Simulation summary

compound, symmetry, method, result, expt.
W₂Te₃Se, "P-6m2, no. 187", r2SCAN+rVV10, theoretical least direct gap 0.34 eV; theoretical band gap with spin-orbit coupling 0.14 eV, -
Y4Co3Cu, Pmm2, DFT-r2SCAN, states at the Fermi level 0.56 per eV per atom, -
(BCl₃)(BI₂Cl), "Pm, no. 6", DFT-HSE06, theoretical band gap 3.94 eV, -
C₁₂H₁₅N₃O₄, "P1, no. 1", r2SCAN+SOC, valence spin splitting 0.00 meV; conduction spin splitting 0.00 meV, -
Y₃CuIn₅, "P-62m, no. 189", DFT-r2SCAN, states at the Fermi level 0.40 per eV per atom, -
Cr₂Ti₃V(PO₄)₆, "P1, no. 1", r2SCAN+U shifted to the HSE06 gap, refractive index at long wavelengths 1.87; electronic permittivity 3.50; refractive index at 589 nm 1.76; birefringence at long wavelengths 0.151; birefringence at 589 nm 0.094; onset of direct absorption at 1 per μm 1.64 eV, -
NH₄NiWSe₄, "P1, no. 1", r2SCAN+rVV10, electron effective mass 3.70 electron masses, -
V₂Sb, "I4/mmm, no. 139", DFT-r2SCAN, resistivity times mean free path along worst axis 244 ×10⁻¹⁶ Ω m², -
SrPt₂B, "P6₂22, no. 180", DFT-r2SCAN, resistivity times mean free path along worst axis 31.9 ×10⁻¹⁶ Ω m², -
SrLa₂GeN, "P4/mmm, no. 123", r2SCAN+rVV10, "electrons per atom (filled shells, Ge 4p) 3.4; band centre from the Fermi level (filled shells, Ge 4p) -1.86 eV; electrons per atom (filled shells, N 2p) 4.1; band centre from the Fermi level (filled shells, N 2p) -3.19 eV", -
MgPd₄GaAl₂, "R-3m, no. 166", DFT-r2SCAN, "electrons per atom (filled shells, Al 3p) 2.3; band centre from the Fermi level (filled shells, Al 3p) -3.84 eV", -
CaRh₁₂B₆, "R-3m, no. 166", DFT-r2SCAN, quadrupole coupling size (B) 0.601 MHz; highest NQR line (B) 0.328 MHz, -
Nd₂Co₂SiC, "Immm, no. 71", DFT-r2SCAN, mean Bader basin volume (Nd) 20.5 Å³; mean Bader basin volume (Co) 16.0 Å³; mean Bader basin volume (Si) 20.6 Å³; mean Bader basin volume (C) 12.8 Å³, -
NaAu₂F₇, "C2/c, no. 15", DFT-r2SCAN, theoretical least direct gap with spin-orbit coupling 2.47 eV, -
Na₂NpTiO₆, "P4mm, no. 99", DFT-r2SCAN, theoretical least direct gap 1.84 eV; theoretical band gap with spin-orbit coupling 1.59 eV, -
CuFeAlS₄, "P4₁22, no. 91", DFT-HSE06, theoretical least direct gap 0.54 eV, -
Eu₃Pd₂, "R-3, no. 148", DFT-r2SCAN, states at the Fermi level per eV per atom of its element (Eu 5d) 0.57; states at the Fermi level per eV per atom of its element (Eu 4f) 0.40; states at the Fermi level per eV per atom of its element (Pd 4d) 0.12, -
La₃GaSn₆, "Cmmm, no. 65", DFT-r2SCAN, "electrons per atom (filled shells, Ga 4p) 1.7; band centre from the Fermi level (filled shells, Ga 4p) -2.73 eV; electrons per atom (filled shells, Sn 5s) 1.4; band centre from the Fermi level (filled shells, Sn 5s) -6.97 eV; electrons per atom (filled shells, Sn 5p) 2.5; band centre from the Fermi level (filled shells, Sn 5p) -2.19 eV", -
fcc elemental gadolinium, -, DFT-r2SCAN, volume 34.8 Å³ per atom, Gd (P63/mmc): volume = 33.10 Å³/atom (diffraction)
CaRhCuSi₂, "I-4m2, no. 119", DFT-r2SCAN, resistivity times mean free path along worst axis 12.2 ×10⁻¹⁶ Ω m², -
BiMg2RhO6, R3, DFT-r2SCAN, mean Bader charge (Bi) 2.34 e; mean Bader charge (Mg) 1.75 e; mean Bader charge (Rh) 1.50 e; mean Bader charge (O) -1.23 e, -
Co₂(SeO₃)F₂, "Pnma, no. 62", r2SCAN+U, "electrons per atom (filled shells, Co 3d) 7.2; band centre from the valence band top (filled shells, Co 3d) -2.23 eV; electrons per atom (filled shells, Se 4p) 2.1; band centre from the valence band top (filled shells, Se 4p) -5.16 eV; electrons per atom (filled shells, O 2p) 5.0; band centre from the valence band top (filled shells, O 2p) -3.35 eV", -
ZnTi₂Se₄, "Fd-3m, no. 227", DFT-HSE06, theoretical band gap 0.87 eV, -
C12H12AgNO3S, P21, r2SCAN+SOC, valence spin splitting 5 meV; conduction spin splitting 0.00 meV, -
RhZn₅, "Immm, no. 71", DFT-r2SCAN, shear modulus 59.4 GPa; Young's modulus 155 GPa; Poisson ratio 0.31; density 8.77 g/cm³; hydrostatic bulk modulus 135 GPa; universal anisotropy index 0.61, -
Zr₅Nb, "P-62m, no. 189", DFT-r2SCAN, reflectance (450 nm) 61 %; reflectance (550 nm) 65 %; reflectance (633 nm) 65 %; reflectance (650 nm) 64 %, -
triclinic WO3, P-1, r2SCAN+SOC, valence spin splitting 0.00 meV; valence spin splitting coefficient α 0.00 eV Å; conduction spin splitting 0.00 meV; conduction spin splitting coefficient α 0.00 eV Å, -
CaAl2GeO6, C2/c, r2SCAN+SOC, r2SCAN gap with the coupling 4.12 eV, -
Mg3Al2, Cmmm, DFT-r2SCAN, colour CIELAB (L*) 94; colour CIELAB (a*) 0.00; colour CIELAB (b*) -1; colour CIELAB (C*) 1, -
TiNbO₄, "Cmmm, no. 65", r2SCAN+U, magnetic moment 0.16 μB per atom, -
Y₃Cu₂Zn, "P4/mmm, no. 123", DFT-r2SCAN, states at the Fermi level per eV per atom of its element (Y 4d) 0.80; states at the Fermi level per eV per atom of its element (Cu 3d) 0.086; states at the Fermi level per eV per atom of its element (Zn 3d) 0.015, -
double perovskite Sr₂YBiO₆, -, DFT-HSE06, theoretical least direct gap 4.03 eV; theoretical band gap with spin-orbit coupling 3.85 eV; theoretical least direct gap with spin-orbit coupling 4.07 eV, -